DFT results

r2SCAN run on NbMoSe2Te2 [P-6m2], at 3 GPa (remark: doubtful: the average over energy may be far from the value at the Fermi level itself, and can even change the other way) finished: density of states within about 0.2 eV of the Fermi level = 0.819 states/eV per atom
PBEsol run on TiWSi₂ [Imm2, orthorhombic], -0.5% axial strain in the [001] direction finished: volume = 14.4 Å³/atom
rev-vdW-DF2 run on SnMgO₂ [P4mm, tetragonal] finished: lattice constant a = 3.930 Å, lattice constant c = 13.64 Å, density = 4.138 g/cm³, mean distance to the nearest neighbour = 2.102 Å
LDA run on ZrHfCl₈ [P2, monoclinic] finished: mean electron effective mass = 2.57 m_e
PET-OMAD-S (machine-learned potential) run on Zr₂CN [P4mm, tetragonal] finished: formation energy = -1.50 eV/atom
PBE run on LuScTa2O8 [P2], -0.8% biaxial strain in the (001) plane finished: longest distance from O to its first shell of neighbours = 2.259 Å, strain normal to the (001) plane = 0.654 %
revPBE run on monoclinic AlNbO4 [C2/m], +1.2% uniaxial strain along [100] finished: energy relative to the unstrained cell = 1.064 meV/atom, uniaxial stress, positive in tension = 2.305 GPa
rSCAN run on Heusler Co₂MnSb (remark: doubtful) finished: density of states within about 0.2 eV of the Fermi level = 0.197 states/eV per atom, spin polarisation near the Fermi level = 99.83 %
PBE run on ScInGaN3 [P3m1], +2.25% uniaxial strain along [1-100], other dimensions held (remark: without LO-TO splitting) finished: highest zone-center phonon frequency = 628 cm-1
HSE06 run on platinum diselenide, 2D sheet finished: computed band gap = 1.99 eV
BLYP run on MgPbSSe [R3m, rhombohedral] finished: hole mass (harmonic mean over directions) = 1.140 m_e
PBE run on Ge₃C₅ [P4̄3m, cubic] finished: bulk modulus = 198 GPa
PBEsol run on wurtzite boron nitride, -3% equibiaxial strain in (0001) (remark: without LO-TO splitting) finished: highest zone-center phonon frequency = 1163 cm-1; vs expt.: unstrained BN (hexagonal, AA' stacking, P63/mmc): highest zone-centre phonon 1367 cm⁻¹ (infrared spectroscopy)
PBE run on Ta3Nb3Sb2 [Pmm2] finished: lattice constant a = 5.281 Å, lattice constant b = 5.310 Å, lattice constant c = 5.297 Å, density = 11.91 g/cm³, mean distance to the nearest neighbour = 2.721 Å
PBEsol run on AlFe₂Ta [Fm3̄m, cubic], constrained to the CrFe₂Al lattice (remark: without LO-TO splitting) finished: highest zone-center phonon frequency = 424 cm-1
revPBE run on AlB₃N₄ [R3m, rhombohedral], at 4.5 gigapascals finished: computed band gap = 2.94 eV
PBE run on Al₂Ru [I4/mmm, tetragonal], -1% axial strain in the [100] direction finished: lowest optical phonon at the zone centre (negative if imaginary) = 245.9 cm⁻¹
SevenNet-l3i5 (machine-learned potential) run on antimony trioxide [P3̄m1, trigonal] finished: volume = 14.1 Å³/atom; vs expt.: Sb2O3 (Fd-3m): volume 17.10 Å³/atom (diffraction)
PET-OMat-S (machine-learned potential) run on AuCuO₂ [R3̄m, rhombohedral], at 4 gigapascals finished: volume = 11.8 Å³/atom
PBE run on Sn₈AuCo [C222, orthorhombic], -1% axial strain in the [100] direction finished: volume = 24.9 Å³/atom
optB88-vdW run on NbSTe [P6̄m2, hexagonal] finished: density of states within about 0.2 eV of the Fermi level = 1.115 states/eV per atom
r2SCAN run on Co3PbC [Pm-3m] (remark: doubtful) finished: bulk modulus = 174 GPa
LDA run on Zn₅Mg₃O₈ [Pm, monoclinic], -2% axial strain in the [001] direction finished: volume = 11.4 Å³/atom
PBE run on cubic lead titanate finished: volume = 12.5 Å³/atom; vs expt.: PbTiO3 (P4mm): volume 12.67 Å³/atom (158 K, diffraction)